Simulation summary

When TaPt5 [Cmmm] is calculated with r²SCAN+SOC, the volume is 15.5 Å³/atom. When Er2Ni2Al [Immm] is calculated with r2SCAN, the volume is 18.1 Å³/atom. We ran mBEEF on Sc3RhGa2 [P4/mmm] (remark: doubtful: the cell isn't fully relaxed) and found that its volume is 18.0 Å³/atom. When ordered Cs0.4Li0.6I [C2/m] (at 6 GPa) is calculated with r2SCAN, the volume is 30.5 Å³/atom. When BaTaNbF6 [P312] is calculated with HISS+SOC, the volume is 15.0 Å³/atom. When 1T-niobium ditelluride (+1.5% uniaxial strain along [11-20]) is calculated with r²SCAN+D3(BJ), the volume is 27.1 Å³/atom. As measured, unstrained NbTe2 (C2/m) has a volume of 26.20 Å³/atom (diffraction). We ran PET-OMat-S (machine-learned potential) on GaAl3BAs5 [R3m] (-0.75% biaxial strain in the (0001) plane) and found that its volume is 21.4 Å³/atom. When HfTiBS [R3m] is calculated with r²SCAN+rVV10, the volume is 14.5 Å³/atom.